Simulation summary

Q: What does HSE06 give for OsFrF6 [R-3m, No. 166]?
A: The formation energy is -2.3 eV per atom.

Task: estimate the r2SCAN result for ordered Si0.5Ge0.5O2 [Cc, No. 9] (under biaxial strain of +1.6% in the (001) plane, other dimensions fixed) (remark: doubtful: two programs disagree under PBEsol).
Answer: mean distance to the nearest neighbour 1.639 Å and longest distance from Si to its first shell of neighbours 1.623 Å

Q: What does r2SCAN give for CdRb3H5 [I4/mcm, No. 140] (under biaxial strain of +2.4% in the (001) plane, other dimensions fixed) (remark: without LO-TO splitting)?
A: The highest zone-center phonon frequency is 1410 cm⁻¹.

Q: What does LDA give for PdHfBa2O6 [Fm-3m, No. 225]?
A: The formation energy is -2.8 eV per atom.

Task: estimate the PBEsol result for Ti2ZrYP2 [I4mm, No. 107].
Answer: density of states within about 0.2 eV of the Fermi level 0.754 states/eV per atom, shear modulus (Hill average) 80.32 GPa, Young's modulus (Hill average) 200.3 GPa, elastic constant C11 204.3 GPa, elastic constant C12 116.9 GPa and elastic constant C13 73.98 GPa

Task: estimate the OFR2 result for TaIr2In [I4/mmm].
Answer: volume 16 Å³ per atom

Q: What does HSE06 give for BeZn3O4 [I-42m]?
A: The volume is 10 Å³ per atom.

Task: estimate the PBEsol result for InRh2Li [Fm-3m, No. 225].
Answer: volume 15 Å³ per atom

Q: What does rev-vdW-DF2 give for ordered Mg0.6Cd0.4 [C2/m, No. 12]?
A: The density of states within about 0.4 eV of the Fermi level is 0.338 states/eV per atom.

Task: estimate the SOGGA result for LaMg2As2 [P-3m1, No. 164].
Answer: lowest optical phonon at the zone centre (negative if imaginary) 120.1 cm⁻¹

Task: estimate the r2SCAN+rVV10 result for CoNiHg2 [P4/mmm] (remark: not the ground state).
Answer: formation energy 0.3 eV per atom

Task: estimate the r2SCAN result for GaB2P2Sb [P3m1, No. 156] (at 20 GPa).
Answer: lowest optical phonon at the zone centre (negative if imaginary) 81.94 cm⁻¹

As measured, LaAlGe (body-centred tetragonal, LaPtSi type, I41md) has a resistivity of 68 μΩ cm (single crystal, 300 K).
Task: estimate the PBEsol result for LaAlGe (lanthanum aluminum germanide) [P6/mmm, No. 191].
Answer: resistivity at 300 K 54 μΩ cm

Task: estimate the LDA result for PbRaSO6 [P312, No. 149] (remark: doubtful).
Answer: hole mass (harmonic mean over directions) 5.050 m_e

Q: What does PBEsol give for Hg7PbSSe7 [P3m1, No. 156]?
A: The computed band gap is 0.0 eV.

Q: What does PBEsol give for RuO2 (ruthenium oxide) [P42/mnm, No. 136] (under biaxial strain of +3% in the (110) plane)?
A: The electron-phonon coupling constant λ is 0.731 and the electrons' mean free path at 300 K is 4.171 nm.

Q: What does r2SCAN give for VNbZr2N4 [Pmm2, No. 25]?
A: The resistivity at 300 K is 53 μΩ cm.

Q: What does r2SCAN+D3(BJ) give for AlGa2P3 [P3m1, No. 156]?
A: The computed smallest direct gap is 2.426 eV.

Task: estimate the HSE06 result for Cu2SrBaP2 [P-3m1, No. 164].
Answer: volume 22 Å³ per atom

Q: What does r2SCAN+D3(BJ) give for RuWVTa [P4mm, No. 99]?
A: The density of states within about 0.2 eV of the Fermi level is 0.415 states/eV per atom and the mean Fermi velocity is 3.612 10⁵ m/s.

Task: estimate the MACE-MPA-0 (machine-learned potential) result for Ga2CdGeAs4 [I-42m, No. 121] (in the CdGa2SnAs4 lattice) (remark: without LO-TO splitting).
Answer: highest zone-center phonon frequency 213 cm⁻¹

Measurements on NaTaO3 (Pnma) find a volume of 12.54 Å³/atom (diffraction).
Task: estimate the r2SCAN+D3(BJ) result for NaTaO3 (sodium metatantalate) [R-3, No. 148].
Answer: volume 13 Å³ per atom

Q: What does PBEsol give for RuMnLaP2 [I-4m2, No. 119]?
A: The volume is 16 Å³ per atom.

Task: estimate the r2SCAN result for Ga2Co2LaB [P4/mmm, No. 123] ([100]–[001] shear strain: +2.25%).
Answer: mean distance to the nearest neighbour 2.283 Å, shortest distance from Co to its first shell of neighbours 2.004 Å and longest distance from Co to its first shell of neighbours 2.004 Å